{"formula": "half-Heusler yttrium palladium bismuthide", "xc": "r2SCAN", "enthalpy of formation [eV per atom]": -1.05}
{"formula": "Mn5O8", "sg": "C2/m", "measured": "ordered moment = 2.4 μB (for Mn, 9 K, neutron powder diffraction)", "xc": "r2SCAN+U+rVV10", "maximum local magnetic moment [μB]": 4.09, "saturation magnetization [T]": 0.00, "energy by which FM order is favored over the best competing order [meV per magnetic atom]": -3}
{"formula": "cubic calcium vanadium oxide Ca₆VO₈", "sg": "Fm3̄m, #225", "xc": "r2SCAN", "mass per unit volume [g cm⁻³]": 3.36, "E_compound − E_competing phases [meV/atom]": 32, "cohesive energy [eV per atom]": 5.78}
{"formula": "(023)-oriented triclinic iron germanide Fe₁₃Ge₂ surface", "sg": "P1̄, #2", "xc": "PBEsol", "WF [eV]": 4.92}
{"formula": "orthorhombic Be₂PN₃", "sg": "Cmc2₁, #36", "xc": "diffusion Monte Carlo on cohesion (with LDA's fixed nodes)", "cohesive energy E_coh from diffusion quantum Monte Carlo [eV per atom]": 5.26}
{"formula": "tetragonal Fe₄Sr₂GeP₃", "sg": "P4mm, #99", "xc": "r2SCAN", "maximum local magnetic moment [μB]": 2.54, "saturation magnetization [T]": 0.00, "abs((N_↑ − N_↓)/(N_↑ + N_↓)) at E_F [%]": 0.00, "energy by which FM order is favored over the best competing order [meV per magnetic atom]": -136}
{"formula": "rock salt barium polonide", "xc": "r2SCAN", "relative energy of the sphalerite-type modification [meV/atom]": 329}
{"formula": "beta-zirconium nitride iodide", "xc": "HSE06", "computed minimum vertical gap between the valence and conduction bands [eV]": 2.74, "computed E_g^SOC [eV]": 1.07}
{"formula": "Cu2HgSiS4", "sg": "Pmn21", "xc": "r2SCAN", "magnetic moment [μ_B/atom]": 0.00}
{"formula": "(311̄)-oriented monoclinic Sb₂Se₃O₁₀ surface", "sg": "C2/c, #15", "xc": "r2SCAN", "surface energy σ [J/m^2]": 0.23}
{"formula": "(131)-oriented orthorhombic vanadium chromium boride V₃Cr₂B₆ surface", "sg": "Cmmm, #65", "case": "spin-unpolarized", "xc": "r2SCAN", "surface energy σ [J/m^2]": 2.89}
{"formula": "anti-K2NiF4-type Bi₂Ba₄O", "xc": "r2SCAN+rVV10", "enthalpy of formation [eV per atom]": -1.73}
{"formula": "cristobalite-type boron phosphate", "sg": "I4̄, #82", "xc": "r2SCAN", "G [GPa]": 66, "Young's modulus [GPa]": 148}
{"formula": "orthorhombic Ag₂SrSiS₄", "sg": "I222, #23", "measured": "Ag2SrSiS4 (tetragonal, I-42m): band gap = 2.08 eV", "xc": "HSE06", "computed minimum vertical gap between the valence and conduction bands [eV]": 2.09, "computed E_g^SOC [eV]": 1.69}
{"formula": "(121)-oriented orthorhombic intermetallic MgCoGa surface", "sg": "Imma, #74", "xc": "r2SCAN", "WF [eV]": 4.18}
{"formula": "W4MoO12", "sg": "I4/mmm", "xc": "r2SCAN", "mass per unit volume [g cm⁻³]": 8.17, "E_compound − E_competing phases [meV/atom]": 156, "cohesive energy [eV per atom]": 6.27, "N(E_F) [per eV per atom]": 0.29}
{"formula": "(411)-oriented tetragonal intermetallic RhAu₈ surface", "sg": "I4/mmm, #139", "xc": "r2SCAN", "WF [eV]": 5.18}
{"formula": "(310)-oriented tetragonal intermetallic Re₂Be surface", "sg": "I4/mcm, #140", "xc": "r2SCAN", "WF [eV]": 4.80}
{"formula": "orthorhombic iron aluminum titanium oxide FeAlTiO₅", "sg": "Cmc2₁, #36", "xc": "r2SCAN+U", "K_0 [GPa]": 201}
{"formula": "tetragonal ordered Mg₀.₅Hg₀.₅SiP₂", "sg": "I4̄, #82", "xc": "the RPA on the volume (on r2SCAN's orbitals)", "RPA equilibrium volume [A^3/atom]": 20.82}
{"formula": "HfCo", "sg": "Pm-3m", "xc": "r2SCAN", "remark": "the magnetic order is undecided", "magnetic moment [μ_B/atom]": 0.00}
{"formula": "monoclinic cesium mercury iodide Cs₂Hg₃I₈", "sg": "Cm, #8", "xc": "G₀W₀@r2SCAN", "offset of the lowest direct bandgap above the fundamental bandgap in one-shot GW before excitonic corrections [eV]": 0.00}
{"formula": "tetragonal cobalt nickel silicide CoNiSi₄", "sg": "P4/mmm, #123", "xc": "r2SCAN", "enthalpy of formation [eV per atom]": -0.42}
{"formula": "olivine-type lithium manganese arsenate", "xc": "r2SCAN+U", "G [GPa]": 41, "Young's modulus [GPa]": 106}
{"formula": "KCaCl3", "sg": "Pm-3m", "xc": "HSE06", "computed band gap [eV]": 6.14}
{"formula": "monoclinic nickel diarsenide", "sg": "C2/c, #15", "measured": "NiAs2 (β, rammelsbergite, marcasite type, Pnnm): band gap = 0.05 eV (ceramic, thermal gap, approximate, from data at 400-500 K, resistivity vs temperature)", "xc": "HSE06, with r2SCAN's spin-orbit correction", "computed band gap E_g in the photovoltaic cell [eV]": 1.19}
{"formula": "trigonal titanium tantalum aluminum carbide TiTaAlC", "sg": "P3̄m1, #164", "xc": "r2SCAN", "K_0 [GPa]": 176}
{"formula": "tetragonal Ba₂OTe", "sg": "P4/nmm, #129", "xc": "diffusion Monte Carlo on cohesion (with LDA's fixed nodes)", "cohesive energy E_coh from diffusion quantum Monte Carlo [eV per atom]": 4.67}
{"formula": "cubic intermetallic Ti₂CrPd", "sg": "Fm3̄m, #225", "xc": "r2SCAN", "G [GPa]": 63, "Young's modulus [GPa]": 169}
{"formula": "V6O13", "sg": "C2", "measured": "V6O13 (phase not stated): band gap = 0.12 eV (100 K, insulating phase, approximate, angle-integrated photoemission gap, soft X-ray photoemission)", "xc": "HSE06", "computed band gap [eV]": 1.78}
{"formula": "orthorhombic SnCdSbP", "sg": "I2₁2₁2₁, #24", "xc": "r2SCAN+rVV10", "mass per unit volume [g cm⁻³]": 5.40, "E_compound − E_competing phases [meV/atom]": 44, "cohesive energy [eV per atom]": 2.85}
{"formula": "hexagonal SnFe₃", "xc": "the RPA on formation and cohesion (on r2SCAN's orbitals)", "atomisation energy per atom within the random phase approximation (RPA) [eV per atom]": 3.98}